Computed values

Task: estimate the r2SCANh result for pyrochlore Y2Ti2O7 [Fd-3m] (on the r2SCAN structure).
Answer: theoretical smallest direct gap 4.19 eV

Measurements on BaCrO4 (Pnma) find a volume of 15.38 Å³/atom (diffraction).
Q: What does rVV10 give for hashemite (BaCrO$_{4}$)?
A: The volume per atom is 15.5 Å³ per atom.

Experiment gives V2GeC (P63/mmc) a bulk modulus of 165 GPa (MAX phase).
Task: estimate the DFT (PBE) result for V2GeC [P63/mmc].
Answer: bulk elastic modulus 182 GPa

Experiment gives Mg2Si (Fm-3m) a formation enthalpy of -67 kJ/mol.
Task: estimate the PET-MAD (a learned potential that was trained on r2SCAN), at its own relaxed structure and not DFT's result for antifluorite Mg$_{2}$Si.
Answer: E$_{f}$ -0.21 eV atom⁻¹

As measured, ZnSc2S4 (Fd-3m) has a = 10.481 Å (cubic spinel, powder X-ray diffraction).
Task: estimate the AM05 result for ZnSc2S4 [Fd-3m].
Answer: unit-cell edge length a 10.417 Å

Experimentally, KNO3 (Pnma) has a formation enthalpy of -495 kJ/mol, or -1.03 eV/atom (orthorhombic).
Q: What does r2SCANh give for alpha-KNO3 [Pnma]?
A: The E$_{f}$ is -1.04 eV atom⁻¹.

When MnCO3 (R-3c) is measured, a = 4.74, c = 15.54 Å (rhodochrosite).
Q: What does r2SCAN meta-GGA give for rhodochrosite (manganese carbonate)?
A: The unit-cell edge length a is 4.768 Å and the cell parameter along the c axis is 15.593 Å.

Q: What does r2SCAN+U give for garnet-type Co$_{3}$Al$_{2}$Si$_{3}$O$_{12}$?
A: The polycrystalline shear modulus G is 94.9 GPa, the aggregate Young's modulus is 244 GPa, the isotropic transverse contraction ratio is 0.283, the second-order elastic constant C$_{11}$ is 318 GPa, the second-order elastic constant C$_{12}$ is 122 GPa and the second-order elastic constant C$_{13}$ is 122 GPa.